DFT results

## Nb₁₁VB₂₃H(21̄4) slab in No. 1
r²SCAN results
γ_surf: 2.03 J/m^2

## Sc₃Hf₂Sn₃ in No. 62
r²SCAN results
formation energy from the elements: -0.57 eV per atom

## YNbN₂ in No. 194
HSE results
calculated direct band gap: 0.76 eV
calculated Eg^SOC: 0.35 eV

## FeNi₂ in No. 71
r²SCAN results
largest atom-resolved magnetic moment: 3.03 Bohr magnetons
saturation magnetisation μ_0M_s: 1.50 T
abs(P(EF)): 55 %
lowest energy among non-FM spin configurations, referenced to FM: 61 meV per magnetic atom
observed: FeNi2 (alloy, Fm-3m): saturation moment per atom = 1.444 μB (2 K, SQUID)

## La₃Al₂O₇(215) slab in No. 139
r²SCAN results
γ_surf: 1.30 J/m^2

## Lu₂₇In₇ZrN₃₅ in No. 146, interstitial H atom (Hᵢ)
r²SCAN results
binding energy (BE) of one additional H atom: -1.33 eV

## KNa₁₃Ra₇Ba₁₄Hg₇As₁₄S₁₄ in No. 143
r²SCAN results
mass density: 4.93 g cm⁻³
energy above the lowest-energy combination of other phases: 36 meV atom⁻¹
cohesive energy: 3.33 eV per atom

## SnSi₂₃ in No. 156
r²SCAN results
shear elastic modulus: 66 GPa
elastic modulus (E): 159 GPa

## Zn₇Be₂₄GeTe₃₂ in No. 215
HSEsol results
formation energy from the elements: -0.46 eV per atom

## V₅O₄(010) slab in No. 12
r²SCAN results
γ_surf: 1.46 J/m^2

## ε-Fe2N-type tungsten semicarbide
r²SCAN results
formation energy from the elements: 0.03 eV per atom
observed: W2C (hexagonal): formation enthalpy = -26.4 kJ/mol (298 K)

## K₃O in No. 193
r2SCAN+D3 results
bulk elastic modulus: 5 GPa